According to rMS-RPBEl, trigonal LiScTe2 (lithium scandium telluride) (P-3m1, trigonal) has an average volume per atom of 27 A^3/atom.
At the PBEsol level, PtIn4 (Pm-3m) shows an average volume per atom of 27 A^3/atom.
According to r²SCAN+rVV10, tetragonal lanthanum nickel borocarbide (I4/mmm, tetragonal) has an average volume per atom of 12 A^3/atom.
According to r²SCAN+rVV10, Pb3CdSSe3 (Imm2) (-0.5% biaxial strain in the (001) plane) has an average volume per atom of 27 A^3/atom.
In the lab, unstrained Cu2O (Pn-3m) shows a volume of 12.97 Å³/atom (diffraction). At the optB88-vdW level, cuprite dicopper oxide ([111] axis strained uniaxially by +0.75%) shows an average volume per atom of 13 A^3/atom.
At the HSE06 level, Cd5SSe2Te2 (R3m) shows an average volume per atom of 24 A^3/atom.
At the HSE06 level, tetragonal intermetallic Ta5Nb (P4/mmm, tetragonal) shows an average volume per atom of 18 A^3/atom.
According to MACE-MPA-0 (machine-learned potential), tetragonal BSi2As (I-42d, tetragonal) has an average volume per atom of 16 A^3/atom.
According to PET-MAD-S 1.6 (machine-learned potential), trigonal ZnCd2SSe2 (P3m1, trigonal) has an average volume per atom of 26 A^3/atom.
According to optB88-vdW, orthorhombic Y4CS2 (Cmmm, orthorhombic) has an average volume per atom of 23 A^3/atom.
As measured, unstrained ScSe (Fm-3m) has a volume of 20.09 Å³/atom (diffraction). At the MACE-MPA-0 (machine-learned potential) level, rock-salt scandium monoselenide ((001) in-plane biaxial strain of +1%) shows an average volume per atom of 21 A^3/atom.
According to PBEsol, orthorhombic In2Ag3Pd3Pt3Si (Cmm2, orthorhombic) has an average volume per atom of 16 A^3/atom.